First-principles data

crystal & space group & case & theory & result & measured \\
\hline
orthorhombic BaPbZr$_{2}$O$_{6}$ & Pmm2 & - & DFT (PBEsol) & density 7.114 g/cm³; mean nearest-neighbor separation 2.179 Å; lattice constant a 4.163 Å; unit cell dimension b 8.319 Å; length of lattice vector c 4.199 Å; average nearest-neighbor distance at the 12-coordinate Pb site 2.985 Å & - \\
Na3AsSe3 & P213 & -1.2% biaxial strain in the (001) plane & DFT (PBEsol) & density 3.753 g/cm³; mean nearest-neighbor separation 2.647 Å; shortest Se nearest-neighbour distance 2.418 Å; longest Se bond length in the first coordination shell 2.421 Å; strain perpendicular to the (001) plane 1.085 % & - \\
InBN2 & P3m1 & - & DFT (PBE) & density 5.941 g/cm³; mean nearest-neighbor separation 1.754 Å; lattice constant a 3.076 Å; length of lattice vector c 20.96 Å; average nearest-neighbor distance at the 4-coordinate B site 1.766 Å & - \\
MgCoGe2N4 & Cm & - & DFT (PBE) & density 4.388 g/cm³; mean nearest-neighbor separation 1.884 Å; lattice constant a 9.103 Å; unit cell dimension b 5.365 Å; length of lattice vector c 5.264 Å; conventional unit cell angle β 123.1 deg & - \\
tetragonal CsLiTeO$_{4}$ & I-4 & - & DFT (PBE) & density 3.682 g/cm³; mean nearest-neighbor separation 2.047 Å; lattice constant a 6.033 Å; length of lattice vector c 8.212 Å; average nearest-neighbor distance at the 4-coordinate Te site 1.845 Å & - \\
cubic SnTe$_{2}$ & Fd-3m & ε$_{biax}$ = +3% in the (001) plane & DFT (LDA) & density 6.844 g/cm³; mean nearest-neighbor separation 2.945 Å; shortest Te nearest-neighbour distance 2.945 Å; longest Te bond length in the first coordination shell 2.969 Å; strain perpendicular to the (001) plane -3.605 % & - \\
orthorhombic NiCo$_{3}$Si$_{8}$ & Cmmm & - & DFT (PBE) & density 4.939 g/cm³; mean nearest-neighbor separation 2.313 Å; lattice constant a 7.585 Å; unit cell dimension b 10.75 Å; length of lattice vector c 3.796 Å; average nearest-neighbor distance at the 8-coordinate Ni site 2.348 Å & - \\
AlB2-type LuB$_{2}$ & - & - & DFT (PBEsol) & density 9.999 g/cm³; mean nearest-neighbor separation 2.104 Å; lattice constant a 3.213 Å; length of lattice vector c 3.651 Å; average nearest-neighbor distance at the 12-coordinate Lu site 2.603 Å & density = 9.76 g/cm³ (hexagonal), a = 3.246, c = 3.704 Å (hexagonal) \\
orthorhombic HfGeNb$_{2}$O$_{8}$ & Pmm2 & - & r²SCAN+rVV10 & density 7.338 g/cm³; mean nearest-neighbor separation 1.985 Å; lattice constant a 3.477 Å; unit cell dimension b 3.530 Å; length of lattice vector c 10.42 Å; average nearest-neighbor distance at the 4-coordinate Nb site 1.989 Å & - \\
orthorhombic AgHgS & Cmcm & - & DFT (PBEsol) & density 7.570 g/cm³; mean nearest-neighbor separation 2.450 Å; lattice constant a 5.272 Å; unit cell dimension b 8.131 Å; length of lattice vector c 6.970 Å; average nearest-neighbor distance at the 3-coordinate Hg site 2.748 Å & - \\
CaGeO3 perovskite & Pnma & - & DFT (r2SCAN) & density 5.121 g/cm³; mean nearest-neighbor separation 1.988 Å; lattice constant a 5.294 Å; unit cell dimension b 7.467 Å; length of lattice vector c 5.274 Å; average nearest-neighbor distance at the 6-coordinate Ge site 1.903 Å & density = 5.17 g/cm³ (perovskite), a = 5.261, b = 5.27, c = 7.447 Å (orthorhombic GdFeO3-type perovskite, single crystal, 300 K, Pbnm setting, single-crystal X-ray diffraction, on the paper's own axes) \\
monoclinic SnPb$_{3}$Se$_{2}$Te$_{2}$ & Pm & - & rev-vdW-DF2 & density 7.498 g/cm³; mean nearest-neighbor separation 3.045 Å; lattice constant a 4.542 Å; unit cell dimension b 4.463 Å; length of lattice vector c 12.60 Å; conventional unit cell angle β 90.46 deg & - \\
AgGaSn2O6 & R3 & - & DFT (PBEsol) & density 7.167 g/cm³; mean nearest-neighbor separation 2.043 Å; lattice constant a 5.418 Å; length of lattice vector c 13.97 Å; average nearest-neighbor distance at the 3-coordinate Ag site 2.236 Å & - \\
tetragonal HfTiCoSi$_{2}$ & I-4m2 & - & DFT (PBE) & density 7.438 g/cm³; mean nearest-neighbor separation 2.470 Å; lattice constant a 3.790 Å; length of lattice vector c 10.61 Å; average nearest-neighbor distance at the 16-coordinate Hf site 3.088 Å & - \\
tetragonal Sr$_{2}$TiSnO$_{6}$ & P4/mmm & - & DFT (LDA) & density 5.915 g/cm³; mean nearest-neighbor separation 2.111 Å; lattice constant a 5.573 Å; length of lattice vector c 3.958 Å; average nearest-neighbor distance at the 12-coordinate Sr site 2.791 Å & - \\
tetragonal Sr$_{2}$RuBiO$_{6}$ & P4/mmm & - & DFT (PBEsol) & density 6.925 g/cm³; mean nearest-neighbor separation 2.168 Å; lattice constant a 4.088 Å; length of lattice vector c 8.339 Å; average nearest-neighbor distance at the 6-coordinate Bi site 2.091 Å & - \\
Na2SiO3 & Cmc21 & - & DFT (PBE) & density 2.542 g/cm³; mean nearest-neighbor separation 1.862 Å; lattice constant a 10.62 Å; unit cell dimension b 6.155 Å; length of lattice vector c 4.878 Å; average nearest-neighbor distance at the 4-coordinate Na site 2.369 Å & density = 2.614 g/cm³, a = 10.43, b = 6.02, c = 4.81 Å (diffraction, on the paper's own axes) \\
moissanite-6H (SiC) & - & P63mc configuration 2 prior to optimization & DFT (PBEsol) & density 3.223 g/cm³; mean nearest-neighbor separation 1.885 Å; lattice constant a 3.078 Å; length of lattice vector c 15.10 Å; min. NN distance for Si 1.884 Å & density = 3.2 g/cm³ (α (6H)), a = 3.08, c = 15.07 Å (moissanite, 6 formula units per cell) \\
orthorhombic PtCd$_{4}$ & Ccce & - & DFT (LDA) & density 9.675 g/cm³; mean nearest-neighbor separation 2.693 Å; lattice constant a 6.013 Å; unit cell dimension b 12.22 Å; length of lattice vector c 6.023 Å; average nearest-neighbor distance at the 2-coordinate Cd site 2.696 Å & - \\
orthorhombic AgSe & Pnma & - & DFT (PBE) & density 6.653 g/cm³; mean nearest-neighbor separation 2.577 Å; lattice constant a 19.92 Å; unit cell dimension b 8.174 Å; length of lattice vector c 4.582 Å; average first-shell bond length around the Se site 2.788 Å & - \\
CdZnAl4O8 & F-43m & +3% uniaxial strain along [110] & DFT (PBE) & density 4.688 g/cm³; mean nearest-neighbor separation 1.947 Å; shortest O nearest-neighbour distance 1.914 Å; longest O bond length in the first coordination shell 2.108 Å; average strain perpendicular to the loading direction -0.896 % & - \\
rhombohedral Fe$_{2}$PI & R-3m & - & DFT (PBE) & density 6.398 g/cm³; mean nearest-neighbor separation 2.468 Å; lattice constant a 3.689 Å; length of lattice vector c 17.81 Å; average nearest-neighbor distance at the 3-coordinate Fe site 2.284 Å & - \\
trigonal In$_{2}$GaSb$_{3}$ & P3m1 & - & DFT (PBEsol) & density 5.637 g/cm³; mean nearest-neighbor separation 2.735 Å; lattice constant a 4.516 Å; length of lattice vector c 11.08 Å; average nearest-neighbor distance at the 4-coordinate Sb site 2.769 Å & - \\
monoclinic ordered TaTiSi$_{1.5}$Ge$_{0.5}$ & Pm & - & DFT (PBEsol) & density 8.289 g/cm³; mean nearest-neighbor separation 2.651 Å; lattice constant a 5.098 Å; unit cell dimension b 2.913 Å; length of lattice vector c 8.291 Å; conventional unit cell angle β 90.01 deg & - \\
hexagonal LiNbS$_{2}$ & P-6m2 & - & DFT (PBEsol) & density 4.350 g/cm³; mean nearest-neighbor separation 2.468 Å; lattice constant a 3.288 Å; length of lattice vector c 26.74 Å & - \\
trigonal As$_{2}$ScB$_{3}$N$_{6}$ & P3m1 & - & PBE+D3(BJ) & density 3.825 g/cm³; mean nearest-neighbor separation 1.752 Å; lattice constant a 2.701 Å; length of lattice vector c 21.39 Å; average nearest-neighbor distance at the 3-coordinate Sc site 1.972 Å & - \\
orthorhombic NiCdPb$_{8}$ & C222 & - & DFT (PBEsol) & density 10.94 g/cm³; mean nearest-neighbor separation 2.812 Å; lattice constant a 6.808 Å; unit cell dimension b 11.83 Å; length of lattice vector c 6.891 Å; average first-shell bond length around the Pb site 2.787 Å & - \\
trigonal CrFeP$_{2}$ & P-3m1 & - & DFT (PBEsol) & density 5.933 g/cm³; mean nearest-neighbor separation 2.261 Å; lattice constant a 3.168 Å; length of lattice vector c 5.468 Å; average nearest-neighbor distance at the 6-coordinate P site 2.284 Å & - \\
trigonal CoAgGa & P3m1 & alternating spin-up and spin-down (0001) planes & DFT (PBE) & density 8.827 g/cm³; mean nearest-neighbor separation 2.560 Å & - \\
bcc W & - & - & DFT (PBE) & density 18.92 g/cm³; mean nearest-neighbor separation 2.757 Å; lattice constant a 3.184 Å; average nearest-neighbor distance at the 8-coordinate W site 2.757 Å & density = 19.3 g/cm³ (cubic), a = 3.17 Å (bcc, 298 K) \\
cubic Ti$_{2}$Ge & Fd-3m & - & DFT (PBEsol) & density 5.344 g/cm³; mean nearest-neighbor separation 2.525 Å; lattice constant a 9.424 Å; average nearest-neighbor distance at the 6-coordinate Ge site 2.525 Å & - \\
cubic perovskite PbSnO$_{3}$ & - & - & DFT (PBE) & density 8.886 g/cm³; mean nearest-neighbor separation 2.230 Å; lattice constant a 4.119 Å; average nearest-neighbor distance at the 6-coordinate Sn site 2.059 Å & PbSnO3 (phase not stated): density = 8.1 g/cm³ \\